DFT results

Crystal & Space group & Functional & Theoretical band gap [eV] & lab value \\
\hline
YInTe$_{2}$ (yttrium indium telluride) & No. 166 & HSE06 & 0.2 & - \\
K$_{2}$Cu$_{2}$ThS$_{4}$ (potassium copper thorium sulfide) & No. 12 & HSE06 & 1.9 & optical gap 2.17 eV (at an unstated temperature, by optical spectroscopy) \\
Bi$_{2}$AlI$_{5}$ (bismuth aluminum iodide) & No. 11 & r2SCAN+rVV10 & 1.3 & - \\
Co$_{2}$Fe$_{3}$AlO$_{8}$ (cobalt iron aluminum oxide) & No. 160 & PBE+U & 0.7 & - \\